Calculated properties

AgCu2PS4 [I-42m]
functional: RPA@r²SCAN
enthalpy of formation: -0.4 eV atom⁻¹

ordered CaSrSi0.5Ge0.5 [P-4m2]
functional: PET-MAD-S 1.6 (machine-learned potential)
Hill shear modulus: 22.08 GPa
Young's modulus (Voigt–Reuss–Hill average): 54.55 GPa
elastic constant C11: 61.76 GPa
elastic constant C12: 29.91 GPa
elastic constant C13: 11.08 GPa
elastic constant C33: 81.38 GPa

Pb1 S5 Zn4 [I-4m2]
functional: MS0
harmonic mean of the directional hole effective masses: 0.454 m0

Be1 Mn1 Se1 Te1 [P3m1]
functional: MACE-MPA-0 (machine-learned potential)
bulk modulus B_0: 45 GPa

Ca6HfS8 [Fm-3m], -3% uniaxial strain along [111]
functional: DFT (LDA)
calculated bandgap energy: 1.9 eV

ordered PbSn0.5Si0.5P2 [I-4]
functional: DFT (r2SCAN)
remark: doubtful: the gap is so narrow that the bands may be inverted
electron effective mass: 0.34 m0

Ba4 O2 Se1 Te1 [Amm2]
functional: hybrid DFT (HSE06)
photon energy at which the absorption coefficient reaches 10 μm⁻¹: 3.796 eV
reflectance at 589 nm: 14.70 %
refractive index n (λ = 589 nm): 2.244
589 nm extinction coefficient: 0.000
refractive index n (λ = 193 nm): 1.861
193 nm extinction coefficient: 1.361

AgBC4PN3 [R3m], +2.4% uniaxial strain along [11-20]
functional: PBE0-1/3
calculated smallest valence-to-conduction band gap at the same k-point: 6.585 eV

Mo2 Ru3 [P3m1], ε_[0001] = +0.75%, uniaxial
functional: PET-OMAD-S (machine-learned potential)
ΔE vs. the undeformed cell: 0.967 meV per atom
uniaxial stress (tension positive): 2.946 GPa

Hf2 Mg2 O8 Sn1 [C2/m]
functional: SevenNet-0 (machine-learned potential)
Hill shear modulus: 43.81 GPa
Young's modulus (Voigt–Reuss–Hill average): 116.3 GPa
Poisson's ratio ν_H in the Hill approximation: 0.327
longitudinal sound velocity v_l (polycrystalline): 5.144 km/s
aggregate shear-wave velocity V_S: 2.608 km/s
elastic Debye temperature θ_D: 370.8 K

Si [C2/m], +1.2% biaxial strain parallel to (010)
functional: GFN1-xTB (tight binding)
remark: without LO-TO splitting
maximum zone-center phonon frequency (no LO-TO splitting): 448 cm-1
experiment: unstrained Si (diamond, Fd-3m): highest zone-centre phonon = 520.2 cm⁻¹ (single crystal, 298 K, Raman scattering)

Mn3 Se4 [P63/m]
functional: hybrid DFT (HSE06)
net spin moment: 1.8 Bohr magnetons per atom

CsCl-type PuSb
functional: PBEsol+SOC
net spin moment: 2.5 Bohr magnetons per atom
experiment: PuSb (Fm-3m): saturation moment per atom = 0.34 μB (single crystal, 5 K, SQUID magnetization)

ordered Sr0.5Ca0.5Y2O4 [F-43m], -1.6% biaxial strain parallel to (001)
functional: DFT (r2SCAN)
density ρ: 4.506 g/cm³
average nearest-neighbor distance: 2.279 Å
minimum first-shell distance around Sr: 2.379 Å
longest Sr–X distance (X = first-shell neighbor): 2.379 Å
strain perpendicular to the (001) plane: 1.944 %

C5H8F4N2O [C2/c], +1.5% biaxial strain parallel to (001)
functional: rVV10
mean atomic volume: 9 Å³/atom
experiment: unstrained C5H8F4N2O (C2/c): volume = 9.04 Å³/atom (93 K, diffraction)

Ga7 Pt2 Sc1 [I4/mmm]
functional: TM
remark: doubtful: it includes the strain energy of another functional's geometry
enthalpy of formation: -0.6 eV atom⁻¹

N4 Ti3 Y1 [P63/mmc]
functional: PET-OMAD-S (machine-learned potential)
elastic constant C44: 167.8 GPa
Poisson's ratio ν_H in the Hill approximation: 0.243
longitudinal sound velocity v_l (polycrystalline): 8.545 km/s
aggregate shear-wave velocity V_S: 4.980 km/s
elastic Debye temperature θ_D: 756.2 K

CaMn3SiGe3O12 [R-3], on the lattice of CaCu3SiGe3O12
functional: hybrid DFT (HSE06)
maximum site-projected spin moment: 4.362 μ_B

Mg1 Na2 S3 Se1 Zr1 [Pm]
functional: DFT-PBEsol
enthalpy of formation: -1.4 eV atom⁻¹

Co1 Ni3 [I4/mmm]
functional: DFT (r2SCAN)
bulk modulus B_0: 218 GPa

ordered BaS0.25Se0.75 [Cmmm]
functional: r²SCAN+rVV10
mean atomic volume: 35 Å³/atom

Ag1 P1 Rb2 [Cmcm]
functional: DFT (r2SCAN)
mean atomic volume: 31 Å³/atom

monoclinic AlNbO4, ε_[010] = -0.8%, uniaxial
functional: DFT-PBEsol
mean atomic volume: 12 Å³/atom

ordered Cs0.5Rb0.5CaBi [P4mm]
functional: QSGW
calculated bandgap energy: 2.1 eV